Simulation summary

Task: estimate the DFT-HSE06 result for the (10-10) surface plane of hexagonal Hf<sub>2</sub>Co<sub>3</sub>Al (P6<sub>3</sub>/mmc) (13.0 Å thick) (remark: doubtful: the cells may be in different spin or electronic states, so their differences needn't come from the stated change).
Answer: work function 3.79 eV

Q: What does DFT-r2SCAN give for Ga substituting for Si in TiSi2C3 (Imm2) (1 in 10)?
A: The substitution energy is 2.45 eV.

Task: estimate the DFT-HSE06 result for the (001) surface plane of tetragonal HfTaGe (I4/mmm) (14.6 Å thick) (remark: doubtful: it includes the strain energy of another functional's geometry).
Answer: surface energy γ 1.94 J/m²

Task: estimate the HISS result for monoclinic Ca<sub>7</sub>Mg<sub>2</sub>N<sub>6</sub> (C2/m).
Answer: theoretical largest spacing between adjacent energy levels near the Fermi level 2.707 eV and theoretical E<sub>LUMO</sub> − E<sub>HOMO</sub> 2.707 eV

Q: What does DFT-r2SCAN give for a neutral copper-site vacancy (V<sub>Cu</sub>) (14-fold site) in orthorhombic Cu<sub>3</sub>ZnAl<sub>2</sub> (Imma) (24-site supercell)?
A: The mean density of states in a window of roughly ±0.4 eV centred on E<sub>F</sub> is 0.180 states/eV per atom.

Task: estimate the DFT-HSE06 result for Pt substituting for Ni in Nb4NiInC2 (P-6m2) (1 in 4).
Answer: substitution energy -1.36 eV

Task: estimate the DFT-r2SCAN result for the (010) surface plane of monoclinic Li<sub>3</sub>AlGa<sub>2</sub>O<sub>6</sub> (Cm) (9.2 Å thick).
Answer: surface energy γ 0.89 J/m²

Q: What does SevenNet-l3i5 (machine-learned potential) give for the (001) surface plane of orthorhombic Ir<sub>2</sub>Si (Pnma) (15.3 Å thick)?
A: The surface energy γ is 2.02 J/m².

Task: estimate the revTPSS result for a substitutional antimony impurity at the silicon site (Sb<sub>Si</sub>) (site 1 of 2) in rhombohedral CuInSi<sub>2</sub>O<sub>6</sub> (R3) (substituted fraction x = 1/8) (remark: doubtful: it includes the strain energy of another functional's geometry).
Answer: substitution energy 5.33 eV

Task: estimate the OFR2 result for L12 Au<sub>3</sub>Cu (remark: doubtful: it includes the strain energy of another functional's geometry).
Answer: ΔE<sub>f</sub> -0.02 eV per atom
In experiments on Au3Cu (phase not stated), the formation enthalpy is -16.1 kJ/mol (298 K).

Task: estimate the DFT-HSE06 result for a neutral vanadium antisite on the gold site in orthorhombic V<sub>5</sub>Au (Cmmm) (supercell size: 24 atoms, chemical potential limit: Au-rich) (remark: doubtful: it includes the strain energy of another functional's geometry).
Answer: E<sub>f</sub> -0.04 eV

Q: What does DFT-r2SCAN give for a neutral palladium antisite on the tin site (Pd<sub>Sn</sub>) in a sheet of Pd<sub>5</sub>SnTe<sub>2</sub> (32-site supercell)?
A: The mean density of states in a window of roughly ±0.4 eV centred on E<sub>F</sub> is 0.535 states/eV per atom.

Task: estimate the DFT-PBEsol result for S substituting for Cl in Na2CoF2Cl2 (C2/m) (1 in 8).
Answer: substitution energy 1.59 eV

Q: What does DFT-PBEsol give for the (001) surface of Ir2NiO6 (P42/mnm) (13.9 Å film)?
A: The average distance from each atom to its closest neighbor is 1.876 angstrom, the film thickness measured between the outermost atomic centers is 13.73 angstrom and the shortest interatomic distance d<sub>min</sub> is 1.749 angstrom.

Task: estimate the r2SCAN+D3(BJ) result for the (11-20) surface plane of rhombohedral BeCd<sub>4</sub>SSe<sub>4</sub> (R3m) (6.2 Å thick).
Answer: electron affinity 3.89 eV

Task: estimate the DFT-PBEsol result for a substitutional silicon impurity at the aluminum site (Si<sub>Al</sub>) in C38-type manganese aluminum germanide (substituted fraction x = 1/8).
Answer: mean density of states in a window of roughly ±0.4 eV centred on E<sub>F</sub> 0.552 states/eV per atom, spin polarization near the Fermi level -43.31 %, total magnetization of the cell 11.6 Bohr magnetons and maximum site-projected spin moment 1.748 Bohr magnetons

Q: What does GW (G0W0@r2SCAN) give for 1T-HfSe2 (P-3m1)?
A: The theoretical largest spacing between adjacent energy levels near the Fermi level is 1.099 eV and the theoretical E<sub>LUMO</sub> − E<sub>HOMO</sub> is 1.099 eV.
When HfSe2 (P-3m1) is measured, the band gap is 1.1 eV.

Task: estimate the rVV10 result for a freestanding sheet of monoclinic NaAlP<sub>2</sub>Se<sub>6</sub> (C2) (layer number N = 1).
Answer: cleavage energy E<sub>cl</sub> 0.30 J/m²

Task: estimate the HISS result for the (110) surface plane of tetragonal GeSi<sub>2</sub> (I4<sub>1</sub>/amd) (6.9 Å film with H-terminated surfaces).
Answer: theoretical VBM–CBM gap 2.67 eV

Task: estimate the vdW-DF2 result for a substitutional zinc impurity at the indium site (Zn<sub>In</sub>) in tetragonal In<sub>2</sub>CuMnS<sub>4</sub> (I-42m) (substituted fraction x = 1/8) (remark: doubtful: it includes the strain energy of another functional's geometry).
Answer: substitution energy -1.39 eV

Q: What does MACE-MPA-0 (machine-learned potential) give for orthorhombic Ta<sub>4</sub>TiC<sub>5</sub> (Immm)?
A: The lowest Γ-point phonon frequency excluding acoustic modes (imaginary reported as negative) is 96.87 1/cm.

Task: estimate the DFT-r2SCAN result for ilmenite-type lithium niobate (R-3).
Answer: lattice parameter a 5.210 angstrom and unit-cell parameter c 14.22 angstrom
Experiment gives it a = 5.212, c = 14.356 Å (diffraction).

Q: What does DFT-HSE06 give for a neutral scandium-site vacancy (V<sub>Sc</sub>) in tetragonal ScHfAg<sub>4</sub> (P4/mmm) (24-atom supercell, referenced to the pure elements) (remark: doubtful: it includes the strain energy of another functional's geometry)?
A: The E<sub>f</sub> is 2.66 eV.

Q: What does PET-MAD-S 1.6+D3(BJ) (machine-learned potential) give for Cl substituting for S (site 3 of 3) in Hg6S5Te (C2) (1 in 15)?
A: The substitution energy is -0.20 eV.